With PET-OMAD-S (machine-learned potential), we obtain for Zr2VB4 [Immm] (+1.2% biaxial strain in the (001) plane) a strain energy per atom of 3.854 meV atom⁻¹ and a mean in-plane stress σ∥ (positive = tensile) of 4.745 GPa. Calculations on delafossite silver gallium oxide [R-3m, No. 166] (under +3% shear between [11-20] and [0001]) with DD-PBE0 yield a calculated Eg of 2.14 eV. Experiment gives unstrained AgGaO2 (R-3m) an optical gap of 2.38 eV (optical onset). With hybrid DFT (HSE06), we obtain for RbSnInBr4Cl2 [C2, No. 5] (-0.8% equibiaxial strain in (001)) a calculated Eg of 3.07 eV. Calculations on HfNb3Ti2N6 [P3m1] with DFT-PBEsol yield a bulk modulus B of 311 GPa.